orthorhombic silver aluminum oxide [Pna2₁], hole-type charge carriers by HSE06+SOC => (PF/τ)_max (300 K) 11 ×10¹⁰ W/(m K² s), (PF/τ)_max (600 K) 20 ×10¹⁰ W/(m K² s), (PF/τ)_max (900 K) 21 ×10¹⁰ W/(m K² s)
tetragonal praseodymium oxytelluride [I4/mmm] by r2SCAN => Pr phonon band center 136 1/cm, O phonon band center 401 1/cm, Te phonon band center 82 1/cm
orthorhombic Bi2Se3 [Pnma], holes by r2SCAN+SOC (remark: The undoped crystal's own electrons and holes change the coefficient by 10 μV/K or more up to 10¹⁸ per cm³ at 600 K and up to 10¹⁹ at 900 K, and the second set's often at heavier doping and lower temperature too. Those values, of which some even have their sign reversed, hang on the gap, and on giving electrons and holes the same relaxation time. r2SCAN usually makes a gap too narrow. HSE06 gives these bands a gap of 0.99 eV) => Seebeck coefficient at 300 K and a carrier concentration of 1e+18 cm⁻³ 587 μV K⁻¹, Seebeck coefficient at 300 K and a carrier concentration of 1e+19 cm⁻³ 389 μV K⁻¹, Seebeck coefficient at 300 K and a carrier concentration of 1e+20 cm⁻³ 198 μV K⁻¹, Seebeck coefficient at 300 K and a carrier concentration of 1e+21 cm⁻³ 70 μV K⁻¹
orthorhombic Pt₂Ge₃ [Pnma] by r2SCAN+SOC (remark: The undoped crystal's own electrons and holes change the coefficient by 10 μV/K or more up to 10²¹ per cm³ at 300 K, up to 10²¹ at 600 K and up to 10²¹ at 900 K, and the second set's often at heavier doping and lower temperature too. Those values, of which some even have their sign reversed, hang on the overlap, and on giving electrons and holes the same relaxation time) => undoped c-axis Seebeck coefficient at 300 K -3 μV K⁻¹, undoped c-axis Seebeck coefficient at 600 K -4 μV K⁻¹, undoped c-axis Seebeck coefficient at 900 K -2 μV K⁻¹
orthorhombic Sr₄MgSi₂N₆ [Fddd], 600 K by r2SCAN => median mean free path of heat-carrying phonons 3.2 nm, median heat-carrier speed 2.9 km s⁻¹, median heat-carrier lifetime 1.6 ps
X1-thulium oxyorthosilicate, 600 K by r2SCAN => size of cubic forces relative to harmonic forces in per cent for classical thermal motion 19, four-phonon percentage of the total scattering rate of heat-carrying phonons 13, coherences' conductivity κC as a percentage of total lattice thermal conductivity 29
monoclinic lithium tellurite [C2/c], hole-type charge carriers by r2SCAN+SOC => (PF/τ)_max (300 K) 8.6 ×10¹⁰ W/(m K² s), (PF/τ)_max (600 K) 14 ×10¹⁰ W/(m K² s), (PF/τ)_max (900 K) 14 ×10¹⁰ W/(m K² s)
cubic BYNO [Fm3̄m], Y 3d photoelectron line, reference: yttrium, in space group 194 by r2SCAN => binding energy relative to the valence band maximum 154.37 eV, core-electron binding energy shift (ΔCEBE) -1.43 eV, core-level shift excluding final-state screening -3.81 eV, final-state part of the XPS binding energy shift 2.38 eV
BiAlTeO6 [P312] by r2SCAN => maximum e33 over all directions 0.04 C/m2, longitudinal piezoelectric d constant maximised over direction 0.1 pC/N, largest shear component of the piezoelectric strain tensor 0.9 pC/N, absolute value of the hydrostatic piezoelectric modulus dh 0.0 pC/N, maximum longitudinal g coefficient 0.3 mV m/N, largest squared thickness coupling factor 0.0 %
CeScS3 [Pnma], at 300 K by r2SCAN => median mean free path of heat-carrying phonons 29 nm, median heat-carrier speed 2.4 km s⁻¹, median heat-carrier lifetime 10 ps
AlPS4 [I-4] by r2SCAN => maximum e33 over all directions 0.10 C/m2, longitudinal piezoelectric d constant maximised over direction 2.5 pC/N, largest shear component of the piezoelectric strain tensor 12.3 pC/N, absolute value of the hydrostatic piezoelectric modulus dh 0.0 pC/N, maximum longitudinal g coefficient 39.7 mV m/N, largest squared thickness coupling factor 0.2 %
shimazakiite-4O (calcium pyroborate) by r2SCAN => cell volume per atom 12 A^3/atom [measured: volume = 12.08 Å³/atom (diffraction)]
orthorhombic MgZnZrO₄ [Imma] by r2SCAN => Mg root mean square displacement (1D RMSD) at 298 K 0.076 Å, Zn root mean square displacement (1D RMSD) at 298 K 0.078 Å, Zr root mean square displacement (1D RMSD) at 298 K 0.068 Å, O root mean square displacement (1D RMSD) at 298 K 0.073 Å
polar orthorhombic zirconium dioxide by r2SCAN => electronic band gap at 300 K from the r2SCAN meta-GGA 3.76 eV [measured: ZrO2 (phase not stated): band gap = 5.8 eV (gate oxide)]
monoclinic AgAl(SeO₄)₂ [C2/m] by r2SCAN => cell volume per atom 13 A^3/atom
spinel cadmium indate by r2SCAN => ε(0) 10
tetragonal Ba₂Zn₂SbAsF₂ [P4mm], 300 K by r2SCAN (remark: These force constants put the top of the spectrum at 286 cm⁻¹, where frozen waves give 309, so the fit is doubtful) => phonon frequency below which 50% of the heat is carried for a grain size of 100 nm 53 1/cm, phonon frequency below which 90% of the heat is carried for a grain size of 100 nm 117 1/cm
trigonal BaCa₂S₃ [P3̄m1], negative charge carriers (e⁻) by r2SCAN+SOC => Seebeck coefficient at 300 K and a carrier concentration of 1e+18 cm⁻³ -506 μV K⁻¹, Seebeck coefficient at 300 K and a carrier concentration of 1e+19 cm⁻³ -310 μV K⁻¹, Seebeck coefficient at 300 K and a carrier concentration of 1e+20 cm⁻³ -132 μV K⁻¹, Seebeck coefficient at 300 K and a carrier concentration of 1e+21 cm⁻³ -33 μV K⁻¹
orthorhombic UP₂S₇ [Fddd], 600 K by r2SCAN+rVV10 => median mean free path of heat-carrying phonons 28 nm, median heat-carrier speed 1.9 km s⁻¹, median heat-carrier lifetime 13 ps
CrVMoO7 [P-1] by r2SCAN+U => Cr root mean square displacement (1D RMSD) at 298 K 0.072 Å, V root mean square displacement (1D RMSD) at 298 K 0.071 Å, Mo root mean square displacement (1D RMSD) at 298 K 0.085 Å, O root mean square displacement (1D RMSD) at 298 K 0.116 Å
CaSc2O4 [Pnma] by r2SCAN => vibrational Helmholtz free energy at 50 K 65 meV atom⁻¹, vibrational Helmholtz free energy at 100 K 64 meV atom⁻¹, vibrational Helmholtz free energy at 200 K 57 meV atom⁻¹, vibrational Helmholtz free energy at 298 K 43 meV atom⁻¹, vibrational Helmholtz free energy at 600 K -37 meV atom⁻¹, vibrational Helmholtz free energy at 1000 K -199 meV atom⁻¹
tetragonal ThGa₂ [I4₁/amd], hole-type charge carriers by HSE06+SOC => Seebeck coefficient at 900 K and a carrier concentration of 1e+18 cm⁻³ 3 μV K⁻¹, Seebeck coefficient at 900 K and a carrier concentration of 1e+19 cm⁻³ 7 μV K⁻¹, Seebeck coefficient at 900 K and a carrier concentration of 1e+20 cm⁻³ 42 μV K⁻¹, Seebeck coefficient at 900 K and a carrier concentration of 1e+21 cm⁻³ 85 μV K⁻¹
trigonal YTiSbO₆ [P312] by HSE06 => optical dielectric constant 4.01, RI 2.00, Δn 0.192, normal-incidence reflectance below the band gap 0.112, clamped-ion polarisability 13.5 Å³ per formula unit
Cu7Al [Fm-3m] by r2SCAN => temperature coefficient of resistivity at 300 K 0.37 % per K, volume resistivity at 77 K 0.52 uOhm cm, lowest 8 nm nanowire resistivity among the three axes at 300 K 13 uOhm cm, electronic mean free path λ at T = 300 K weighted by contribution to the current 24 nm, Drude relaxation time at 300 K 22 fs, Wiedemann–Franz electronic thermal conductivity at 300 K 210 W/mK
Au3TiTe4 [P-43m] by PBEsol+SOC => ρ(300 K) 110 uOhm cm
tetragonal SrCaZnN₂ [I4mm] by r2SCAN+SOC (remark: The undoped crystal's own electrons and holes change the coefficient by 10 μV/K or more up to 10¹⁸ per cm³ at 900 K, and the second set's often at heavier doping and lower temperature too. Those values hang on the gap, and on giving electrons and holes the same relaxation time. r2SCAN usually makes a gap too narrow. HSE06 gives these bands a gap of 1.68 eV) => number density of carriers of each sign without doping at 600 K 4.2e+15 per cm³, number density of carriers of each sign without doping at 900 K 3.6e+17 per cm³
cubic MgTiRhAl [F4̄3m], negative charge carriers (e⁻) by r2SCAN+SOC (remark: The undoped crystal's own electrons and holes change the coefficient by 10 μV/K or more up to 10¹⁸ per cm³ at 600 K and up to 10¹⁹ at 900 K, and the second set's often at heavier doping and lower temperature too. Those values, of which some even have their sign reversed, hang on the gap, and on giving electrons and holes the same relaxation time. HSE06 gives these bands a gap of 1.11 eV) => Seebeck coefficient at 900 K and a carrier concentration of 1e+18 cm⁻³ 22 μV K⁻¹, Seebeck coefficient at 900 K and a carrier concentration of 1e+19 cm⁻³ -312 μV K⁻¹, Seebeck coefficient at 900 K and a carrier concentration of 1e+20 cm⁻³ -393 μV K⁻¹, Seebeck coefficient at 900 K and a carrier concentration of 1e+21 cm⁻³ -211 μV K⁻¹
lepidocrocite (ferric oxyhydroxide) [Cmc2₁] by r2SCAN+U+rVV10 and HSE06 => optical dielectric constant 4.37, ionic permittivity 9.01, RI 2.09, Δn 0.392, normal-incidence reflectance below the band gap 0.124, clamped-ion polarisability 4.65 Å³ per formula unit [measured: refractive index = 2.51 (lepidocrocite, γ, at 589 nm, greatest principal value); FeO(OH) (goethite, Pnma): size of the birefringence = 0.14 (at 589 nm)]
orthorhombic AgSe₂ [Pnnm] by r2SCAN => square root of the a-axis mean-square displacement of Ag at 298 K 0.133 Å, √⟨u_b²⟩ of Ag at 298 K 0.131 Å, square root of the c-axis mean-square displacement (MSD) of Ag at 298 K 0.137 Å, square root of the a-axis mean-square displacement of Se at 298 K 0.117 Å, √⟨u_b²⟩ of Se at 298 K 0.118 Å, square root of the c-axis mean-square displacement (MSD) of Se at 298 K 0.146 Å
chalcomenite (CuSeO₃·2H₂O) by r2SCAN => Cu root mean square displacement (1D RMSD) at 0 K 0.045 Å, H root mean square displacement (1D RMSD) at 0 K 0.136 Å, Se root mean square displacement (1D RMSD) at 0 K 0.040 Å, O root mean square displacement (1D RMSD) at 0 K 0.067 Å
orthorhombic KMgPO₄·H₂O [Pmn2₁] by r2SCAN => NN H–O separation 0.98 Å, NN P–O separation 1.52 Å, NN Mg–O separation 2.01 Å, NN K–O separation 2.66 Å
orthorhombic Ag₂GeS₃ [Imm2] by HSE06+SOC => σ/τ (undoped, 600 K) 0.0023 ×10¹⁸ per Ω m s, σ/τ (undoped, 900 K) 0.052 ×10¹⁸ per Ω m s